Calculated properties

Calculations on Ti3VO6 (R3) with r²SCAN yield a ΔH_f of -3.08 eV per atom.
With r²SCAN, we obtain for the (001) surface of EuAg3MgIr3(SO4)8 (C2/m) a surface energy of 0.57 J m⁻².
Calculations on ScSbO3 (P-31c) with r²SCAN yield a magnetic moment of 0.00 μB per atom.
Calculations on Zn2GaF7 (P-1) with r²SCAN yield a ρ_calc of 4.88 g/cc and an energy of cohesion of 3.89 eV per atom.
Calculations on La6InAl3Se14 (P3) with r²SCAN yield a magnetic moment of 0.00 μB per atom.
Calculations on Sr13YCu27PdO28 (P1) with B3LYP yield a computed band-gap energy of 2.70 eV.
Calculations on LiCl·H2O (Pmma) with r²SCAN+rVV10 yield a mean atomic volume of 10.9 Å³/atom. Experiment gives LiH2ClO (Cmcm) a volume of 11.26 Å³/atom (173 K, diffraction).
Calculations on KTlHg2S4 (I222) with r²SCAN+rVV10 yield a ρ_calc of 5.91 g/cc, an E_compound − E_competing phases of 10 meV/atom and an energy of cohesion of 2.64 eV per atom.
Calculations on Hf10Ta2Be4HgSi8Te4 (C2/m) with r²SCAN+rVV10 yield a mean atomic volume of 18.9 Å³/atom.
Calculations on a neutral O vacancy in KBaPdTaO6 (F-43m) (O-rich) with r²SCAN+rVV10 yield a ΔE_f of 2.29 eV.
With r²SCAN+rVV10, we obtain for thallium trichloride (TlCl3) (C2/m) a mean atomic volume of 27.7 Å³/atom.
Calculations on In4AlAs5 (I-4) with r²SCAN yield a r2SCAN-calculated ε_inf of 11.52.
Calculations on InAlO3 (P63/mmc) with r²SCANh yield a ΔH_f of -2.56 eV per atom.
With r²SCAN, we obtain for a neutral Sc vacancy in Sc4TeS5 (C2/m) (Sc-rich) a ΔE_f of 6.04 eV.
With HSE06, we obtain for SrLaAlTiO6 (R3) a computed E_g^dir of 4.76 eV, a computed band gap with SOC of 4.70 eV, a ρ_calc of 5.85 g/cc and an E_compound − E_competing phases of 10 meV/atom.
Calculations on Cu31O16 (R-3m) with r²SCAN yield a compression modulus of 100 GPa.
With r²SCAN, we obtain for Sm2Te3O12 (P-3m1) a compression modulus of 115 GPa.
With LDA, we obtain for Ti2Ni4Pd5Al (100) (P4/mmm) (spin-restricted) a surface energy of 2.53 J m⁻².
With r²SCAN, we obtain for Zr3GaN (011) (Cmcm) a surface energy of 1.93 J m⁻².
Calculations on Mg12Sb3AsN4 (P4/mmm) with HSE06 yield a computed band-gap energy of 1.59 eV.
With r²SCAN, we obtain for Li8TlBi2GaO12 (P2) a ΔH_f of -1.67 eV per atom.
With r²SCAN+rVV10, we obtain for Ba4AsSe3 (I4/mmm) (remark: the magnetic order is undecided) a magnetic moment of 0.00 μB per atom.
With HSE06, we obtain for Sc7HfW11SbO48 (P1) a computed E_g^dir of 4.97 eV and a computed band gap with SOC of 4.87 eV.
With r²SCAN, we obtain for Mn4Ir5Au3Al2 (P4mm) a magnetic moment of 0.00 μB per atom.